{"formula": "tetragonal Na2ZnSnTe4", "sg": "#82", "xc": "MACE-MPA-0 (machine-learned potential)", "volume per atom [Å^3/atom]": 36.7}
{"formula": "tetragonal ScNbMoGa", "sg": "#99", "case": "-0.5% biaxial strain parallel to (110)", "xc": "HISS", "volume per atom [Å^3/atom]": 17.5}
{"formula": "monoclinic Cd6SeS3Te2", "sg": "#5", "xc": "SevenNet-l3i5+D3(BJ) (machine-learned potential)", "volume per atom [Å^3/atom]": 28.7}
{"formula": "VRh", "sg": "P4/mmm", "experiment": "volume 13.58 Å³/atom (diffraction)", "xc": "DFT (LDA)", "volume per atom [Å^3/atom]": 12.9}